When the neutral O interstitial (O<sub>i</sub>) in tetragonal lanthanum silver copper arsenide (La<sub>2</sub>AgCu<sub>3</sub>As<sub>4</sub>) (P-4m2, tetragonal) (30-atom cell, from the pure elements) is calculated with DFT (PBEsol), the formation energy is -2.03 eV.
When the (0001) surface of hexagonal Ti-Al compound Ti<sub>4</sub>Al<sub>3</sub> (P6<sub>3</sub>/m, hexagonal) (6.7 Å film) is calculated with DFT (PBEsol), the surface energy is 1.94 J/m2.
When the (100) surface of Cd4ZnSTe4 (Imm2) (8.9 Å film) is calculated with PBEsol+D3(BJ) (remark: doubtful: the cells may differ in a second way, such as a distortion that only some of them made, so their differences needn't come from the stated change), the ionization potential is 5.23 eV.
When a (11-20) film of RbMgCrBr6 (about 10 Å thick) is calculated with TM, the ionization potential is 6.48 eV.
When trigonal strontium ruthenium iridium oxide (SrRuIrO<sub>6</sub>) (P312, trigonal) is calculated with rev-vdW-DF2, the largest spin moment on one atom is 0.818 μB.
We ran r²SCAN+rVV10 on tetragonal Sr<sub>2</sub>Ca<sub>2</sub>SbBiO (I4mm, tetragonal) and found that its electron effective mass is 0.20 m_e.
We ran DFT-LDA on Pd substituting for Mg (4-fold site) in Mg2SiO4 (Cmc21) (1 in 12) (remark: doubtful: it includes the strain energy of another functional's geometry) and found that its substitution energy is 5.97 eV.
When the (111) surface of L12 TiAl3 (Pm-3m) (6.8 Å film) is calculated with r2SCAN meta-GGA, the mean distance to the nearest neighbour is 2.739 Å, the distance between the film's outermost nuclei is 4.910 Å and the shortest distance between two atoms is 2.660 Å.
When tetragonal Mg<sub>2</sub>Zr<sub>2</sub>PdAuIn<sub>2</sub> (P-4m2, tetragonal) is calculated with HSE06 hybrid DFT, the theoretical band gap is 0.00 eV.
We ran PBEsol+DMFT on hexagonal La-Cr-Al compound La<sub>2</sub>CrAl<sub>3</sub> (P6<sub>3</sub>/mmc, hexagonal) and found that its largest lasting moment of a d shell in the paramagnet is 4.038 μB and its largest instantaneous moment of a d shell is 4.179 μB.
We ran vdW-DF-cx on Ta substituting for Ti (site 5 of 5) in Ti7VSi8 (Pmmm) (1 in 14) (remark: doubtful: it includes the strain energy of another functional's geometry) and found that its substitution energy is 0.69 eV.
When a (10-11) film of Mg2LaAs2 (about 10 Å thick (on the ordered crystal's own axes), with Sb for the outermost As) is calculated with HISS, the work function is 4.78 eV.
We ran SG4 on the (100) surface of tetragonal LaRhPF (P4/nmm, tetragonal) (9.7 Å film) and found that its work function is 3.59 eV.
When the (001) surface of orthorhombic strontium silver aluminum selenide (SrAg<sub>2</sub>AlSe<sub>4</sub>) (I222, orthorhombic) (3.9 Å film) is calculated with SG4 (remark: doubtful: it includes the strain energy of another functional's geometry), the surface energy is 0.42 J/m2.
We ran BEEF-vdW on the (110) surface of tetragonal molybdenum phosphide (I4<sub>1</sub>md, tetragonal) (6.8 Å film) and found that its work function is 4.57 eV.
When a neutral S vacancy (site 2 of 5) in Mo3VS5Se3 (P3m1) (36-atom cell) is calculated with PBEsol+DMFT, the largest lasting moment of a d shell in the paramagnet is 0.532 μB and the largest instantaneous moment of a d shell is 1.843 μB.
When monoclinic AlGa<sub>3</sub>Si<sub>2</sub>O<sub>10</sub> (Cm, monoclinic) is calculated with r2SCAN meta-GGA, the static dielectric constant is 22.5.
When the (10-10) surface of hexagonal calcium vanadium germanide (CaVGe<sub>3</sub>) (P6<sub>3</sub>/mmc, hexagonal) (21.3 Å film) is calculated with HSE06 hybrid DFT, the density of states within about 0.2 eV of the Fermi level is 0.245 states/eV per atom.
When a C substitutional on N (C<sub>N</sub>) in hexagonal zirconium aluminum nitride (Zr<sub>5</sub>Al<sub>3</sub>N) (P6<sub>3</sub>/mcm, hexagonal) (1 in 4) is calculated with HSE06 hybrid DFT, the density of states within about 0.4 eV of the Fermi level is 0.512 states/eV per atom.
We ran DFT (PBEsol) on K2Mg2Si2O7 (P-31m) and found that its formation energy is -2.65 eV/atom.
When a neutral vacancy on the As sublattice (V<sub>As</sub>) in monoclinic Sb<sub>3</sub>AsTe<sub>3</sub> (C2/m, monoclinic) (42-atom cell) is calculated with r²SCAN+D3(BJ), the density of states within about 0.4 eV of the Fermi level is 0.232 states/eV per atom.
When the (10-10) surface of hexagonal yttrium copper aluminum germanide (Y<sub>3</sub>CuAl<sub>3</sub>Ge<sub>2</sub>) (P-62m, hexagonal) (12.0 Å film) is calculated with HSE06 hybrid DFT (remark: doubtful: it includes the strain energy of another functional's geometry), the surface energy is 1.17 J/m2.
When the (100) surface of AgCd2GaS4 (I-42m) (5.7 Å film) is calculated with DFT (PBEsol), the electron affinity is 4.56 eV.
When a Cd substitutional on Sn (Cd<sub>Sn</sub>) in tetragonal strontium orthostannate (P4<sub>2</sub>/ncm, tetragonal) (1 in 4) is calculated with r2SCAN meta-GGA (remark: doubtful: the moment doesn't fit the electron count, so bands are partly filled on this k-mesh), the theoretical widest gap near the Fermi level is 2.580 eV and the theoretical gap between filled and empty levels is 0.000 eV. Experiment gives undoped Sr2SnO4 (Cmce) an optical gap of 4.6 eV (roughly, at an unstated temperature, by optical absorption).
When a neutral vacancy on the Te sublattice (V<sub>Te</sub>) (site 6 of 6) in triclinic BiInSb<sub>2</sub>Te<sub>6</sub> (P1, triclinic) (30-atom cell) is calculated with rVV10, the density of states within about 0.4 eV of the Fermi level is 0.312 states/eV per atom.
When rhombohedral MgLa<sub>2</sub>GeO<sub>6</sub> (R-3, rhombohedral) is calculated with HSE06 hybrid DFT, the theoretical widest gap near the Fermi level is 6.146 eV and the theoretical gap between filled and empty levels is 6.146 eV.
We ran HSE06+D3(BJ) on a Br substitutional on S (Br<sub>S</sub>) (next to 1 Nb and 2 Ta) in orthorhombic tantalum niobium tungsten sulfide (TaNb<sub>2</sub>WS<sub>8</sub>) (Pmm2, orthorhombic) (1 in 16) and found that its density of states within about 0.4 eV of the Fermi level is 0.292 states/eV per atom.
When a neutral Ag-on-Zr antisite (Ag<sub>Zr</sub>) (site 2 of 5) in tetragonal Zr-Ag-Al compound Zr<sub>12</sub>AgAl<sub>3</sub> (P4/mmm, tetragonal) (32-atom cell) is calculated with DFT (PBEsol), the density of states within about 0.4 eV of the Fermi level is 0.912 states/eV per atom.
We ran PBEsol+DMFT on trigonal Mg-Hf-Co compound Mg<sub>3</sub>HfCo<sub>8</sub> (P3m1, trigonal) and found that its largest lasting moment of a d shell in the paramagnet is 0.530 μB and its largest instantaneous moment of a d shell is 1.503 μB.
When a Sb substitutional on Hf (Sb<sub>Hf</sub>) in rhombohedral calcium lanthanum hafnium oxide (CaLa<sub>2</sub>HfO<sub>6</sub>) (R3, rhombohedral) (1 in 4) is calculated with WC (remark: doubtful: it includes the strain energy of another functional's geometry), the substitution energy is 7.90 eV.
We ran r2SCAN meta-GGA on La substituting for Ba (11-fold site) in Ba2InTe4 (P21/m) (1 in 8) (remark: doubtful) and found that its density of states within about 0.4 eV of the Fermi level is 0.118 states/eV per atom.
When rhombohedral hafnium platinum sulfide (HfPt<sub>2</sub>S<sub>6</sub>) (R-3, rhombohedral) is calculated with HSE06+D3, the volume is 20.6 Å³/atom.